BCo$_2$SiY (I4mm) was studied in r²SCAN+rVV10, where its theoretical bandgap energy equals 0.00 eV.
Cs$_3$F$_6$Rh (R-3) was studied in PBEsol, where its a-axis lattice constant equals 6.791 Å, its lattice constant c equals 15.61 Å, its density ρ equals 4.920 g cm⁻³, its average nearest-neighbor distance equals 2.272 Å and its mean bond length at the Cs site for 6-fold coordination equals 2.972 Å.
Within HSEsol, Pd$_3$Se$_2$ (R32) (at p = 7.5 GPa) is found to have a theoretical bandgap energy of 0.00 eV.
Within PBEsol, BiIn$_4$Sb$_3$ (P-43m) ((001) in-plane biaxial strain of +3%) is found to have an elastic strain energy of 9.530 meV atom⁻¹ and an average in-plane normal stress (+ tensile, − compressive) of 1.446 GPa.
TaGe2 (P6222) (at 15 GPa) was studied in HSE12s, where its density of states N(E) averaged over approximately E$_F$ ± 0.2 eV equals 0.304 states/eV per atom.
delafossite copper gallium oxide was studied in PBEsol, where its static k value equals 10.4.
B$_4$Nb (Immm) (same cell size and shape as CrB$_4$) was studied in AM05, where its density of states N(E) averaged over approximately E$_F$ ± 0.2 eV equals 0.235 states/eV per atom.
Within HSE06, AuCuGeS$_4$Zn (I-4) is found to have a conduction-band effective mass of 0.17 m₀.
AlLa$_2$Te (P4/mmm) was studied in PET-OMat-S (machine-learned potential), where its lowest optical phonon frequency at Γ (imaginary shown as negative) equals 51.00 cm⁻¹.
H$_3$I$_3$Se$_3$TiZr$_2$ (Cm) was studied in r²SCAN+rVV10, where its hole effective mass (harmonic mean over directions) equals 0.888 m₀.
Al2O3 (P63/mmc) (at 12 GPa) was studied in AM05, where its theoretical bandgap energy equals 4.61 eV. Experiment gives Al2O3 (phase not stated) at ambient pressure a band gap of 9.0 eV.
RuRh2Zn (I-4m2) was studied in LDA, where its formation energy from the elements equals -0.03 eV/atom.
Cl$_6$InScTl$_2$ (R3) (+3% [1-100] uniaxial strain) was studied in HSE06+BSE, where its refractive index n at 589 nm with electron-hole interaction equals 2.339.
AuGaSe$_2$ (I-42d) was studied in MS-PBEl, where its volume per atom equals 24.7 Å³ per atom.
Within PBEsol, Ag$_2$GeS$_2$Se (Cmc2$_1$) is found to have a Hill shear modulus of 15.98 GPa, a Young's modulus E in the Hill approximation of 44.10 GPa, a polycrystalline Poisson's ratio ν (Hill average) of 0.380, a longitudinal sound velocity v$_l$ (polycrystalline) of 3.965 km s⁻¹, a S-wave velocity of the polycrystalline material of 1.744 km s⁻¹ and a Θ$_D$ (elastic) of 206.9 K.
Within vdW-DF-C09, HgMgO$_2$ (R-3m) is found to have a formation energy from the elements of -1.75 eV/atom.
Within MACE-MPA-0 (machine-learned potential), C$_4$Fe$_4$LaY$_3$ (I4mm) (remark: without LO-TO splitting) is found to have a highest phonon wavenumber at q = 0 (without LO–TO splitting) of 431 cm⁻¹.
Within rVV10, Ca3Bi2Se6 (R-3m) is found to have a lowest optical phonon frequency at Γ (imaginary shown as negative) of 24.72 cm⁻¹.
Cd$_2$O$_3$Zn (Cc) was studied in r²SCAN+D4, where its theoretical bandgap energy equals 0.22 eV.
Sc2InGaN4 (Pm) was studied in r²SCAN, where its volume per atom equals 13.8 Å³ per atom.
AgInTe$_2$ (silver indium telluride) (I-42m) was studied in r²SCAN, where its formation energy from the elements equals -0.30 eV/atom. Experiment gives AgInTe2 (I-42d) a formation enthalpy of -115 kJ/mol (at 298 K, by electromotive force measurements).
RuCd2 (I4/mcm) was studied in PBEsol, where its formation energy from the elements equals 0.30 eV/atom.
Ca3BSbO3 (P63/mmc) was studied in r²SCAN, where its volume per atom equals 18.2 Å³ per atom.
Within HSE06, CdInGaSe2Te2 (C2) (at 1 GPa) is found to have a theoretical E$_g$ (direct) of 1.821 eV.
Mo$_2$NbTa$_3$ (P4/mmm) was studied in r²SCAN, where its out-of-plane (c-axis) ρλ product equals 10.70 10⁻¹⁶ Ω m².
CaS$_3$ (calcium trisulfide) (Aea2) ((001) in-plane biaxial strain of -1.5%) was studied in GAM, where its volume per atom equals 23.3 Å³ per atom.
Within BEEF-vdW, HfNb$_5$ (Cmmm) (at p = 7.5 GPa) is found to have a volume per atom of 18.0 Å³ per atom.
Within r²SCAN, PbTe$_2$ (I4/mcm) (remark: without LO-TO splitting) is found to have a highest phonon wavenumber at q = 0 (without LO–TO splitting) of 180 cm⁻¹.
Mg2ZnAs2 (P3m1) was studied in SCAN, where its theoretical E$_g$ (direct) equals 1.044 eV.
C$_2$Hf$_3$N$_2$V (P4mm) was studied in BEEF-vdW (remark: doubtful: the cell isn't fully relaxed), where its density of states N(E) averaged over approximately E$_F$ ± 0.2 eV equals 0.493 states/eV per atom, its near-E$_F$ spin polarization equals 55.95 % and its maximum local spin moment equals 1.277 μB.
ClHN$_2$Sr$_4$ (R-3m) was studied in optPBE-vdW (remark: doubtful), where its hole effective mass (harmonic mean over directions) equals 2.997 m₀.
C$_6$Mo$_2$NbTa$_3$ (P3m1) was studied in PBEsol, where its density of states N(E) averaged over approximately E$_F$ ± 0.4 eV equals 0.404 states/eV per atom, its Hill shear modulus equals 211.9 GPa, its Young's modulus E in the Hill approximation equals 527.3 GPa, its c$_{11}$ equals 607.1 GPa, its c$_{12}$ equals 189.0 GPa and its c$_{13}$ equals 234.8 GPa.